Crystal; Symmetry; System; lab value; Functional; Volume per atom [Å3/atom]
Na2ZrBr6; P21/c; -; -; r²SCAN; 30.1
rhombohedral LaNaO6Zr2; R3; -; -; r²SCAN+rVV10; 13.5
tetragonal BrFrI; I4/mmm; -; -; r²SCAN; 52.4
tetragonal KLa2O5V; I4/mcm; -; -; PBE; 15.6
trigonal S2TiV; P-3m1; no spin; -; r²SCAN; 14.0
SiHCl3; Pnma; -; -; r²SCAN+D4; 25.4
CaO6Si2Zn clinopyroxene; -; -; volume = 11.10 Å³/atom (298 K, diffraction); r²SCAN; 11.1
cubic CdCo3S4; P-43m; -; -; r²SCAN; 19.8
cubic Se4TaTl3; I-43m; -; -; vdW-DF-cx; 30.0
rhombohedral F6HgPd; R-3m; -; -; LDA; 11.5
beta-Br2Sr; Fm-3m; -; Br2Sr (P4/n): volume = 32.22 Å³/atom (diffraction); r²SCAN+rVV10; 33.2
MgMn3CoNi3; Pmmm; -; -; r²SCAN; 12.4
tetragonal CuN3; I41/amd; -; -; r²SCAN; 12.6
CsK4AuSn4; I-4; -; -; r²SCAN; 41.3
triclinic F6Hg2KTi; P-1; -; -; r²SCAN+U; 19.6
orthorhombic BFe3; -; -; -; PBE; 9.8
FeHfF6; P-1; -; -; r²SCAN; 15.1
K2ZrSi3O9; P63/m; -; volume = 14.02 Å³/atom (diffraction); r²SCAN; 14.2
hexagonal BaPt; P63/mmc; -; volume = 30.01 Å³/atom (293 K, diffraction); r²SCAN+rVV10; 29.9
Cs4Ni3AlO8; P-4; -; -; r²SCAN; 17.4
tetragonal Ag3S4Sb; I-42m; -; -; r²SCAN; 24.2
orthorhombic Cl3NaO2Tl2; Pmmn; -; -; r²SCAN+rVV10; 21.5
MnGaGe; P4/nmm; -; -; r²SCAN+rVV10; 15.4
bct Si; I4/mmm; -; Si (Fd-3m): volume = 20.02 Å³/atom (300 K, diffraction); r²SCAN; 21.3